NaDyO2 (C2/c) by DFT-r2SCAN -> formation enthalpy -3.08 eV/atom
ZnTiN2 (P3m1) by r²SCAN, on the structure from HSE06 -> r2SCAN electronic dielectric constant ε_∞ 10.62
rhombohedral CuIn3SnP4 (#160) by r²SCAN+rVV10 -> bulk modulus B_0 64 GPa
MoReFeB2 (Cmmm) by DFT-PBE -> magnetic moment 0.00 μB per atom
CsVO2 (I-42d) by r²SCAN+rVV10 -> magnetic moment 0.50 μB per atom
tetragonal Sr2Pd2Al (#139) by DFT-r2SCAN -> atomic volume 27.3 Å³/atom [observed: Sr2Pd2Al (Fdd2): volume = 24.52 Å³/atom (293 K, diffraction)]
cubic RuPt3 (#221) by DFT-PBE -> formation enthalpy 0.06 eV/atom
tetragonal Ca4LaSbTe4 (#87) by DFT-r2SCAN -> atomic volume 33.2 Å³/atom
LiTbO2 (P1) by DFT-r2SCAN -> atomic volume 13.1 Å³/atom
KScBr4 (Cmc21) by DFT-r2SCAN -> magnetic moment 0.00 μB per atom
SCl4 (I-43m) by r²SCAN+D4 -> density 2.21 g cm⁻³, formation energy with respect to competing phases 7 meV per atom
monoclinic Pb2SiO4 (#4) by DFT-PBE -> atomic volume 20.5 Å³/atom [observed: Pb2SiO4 (C2): volume = 16.01 Å³/atom (diffraction)]
cubic KSrHgSb (#216) by r²SCAN+rVV10 -> formation enthalpy -0.77 eV/atom
tetragonal Zr3Cu4Cd (#123) by DFT-r2SCAN -> shear modulus 31 GPa, modulus of elasticity in tension 87 GPa
monoclinic Li5Ti3O8 (#10) by r²SCAN+U -> highest magnetic moment on any atom 0.33 Bohr magnetons, magnetization 0.00 T, min(E_non-FM) − E_FM -7 meV per magnetic atom
rhombohedral Ca3LuSb3 (#161) by r²SCAN+rVV10 -> formation enthalpy -1.25 eV/atom
orthorhombic BaSrPdH4 (#62) by DFT-r2SCAN -> magnetic moment 0.00 μB per atom
orthorhombic Lu(CN2)Cl (#69) by DFT-PBE -> formation enthalpy -1.16 eV/atom
monoclinic NiCrO3 (#14) by r²SCAN+rVV10 -> formation enthalpy -1.81 eV/atom
trigonal LuCuTe2 (#156), compare: mixture by DFT (LDA) -> DFT-LDA atomic volume 25.38 Å³/atom, formation energy in the local density approximation -0.792 eV/atom
orthorhombic Rb4CuO2I2 (#69) by r²SCAN+rVV10 -> magnetic moment 0.00 μB per atom
fluorite NpO2 by DFT-r2SCAN -> highest magnetic moment on any atom 2.69 Bohr magnetons, magnetization 0.87 T, min(E_non-FM) − E_FM 12 meV per magnetic atom
orthorhombic RbPb2Br5 (#65) by HSEsol -> formation enthalpy -1.18 eV/atom
tetragonal Np2AgAu3Ge4 (#115) by DFT-r2SCAN -> atomic volume 20.2 Å³/atom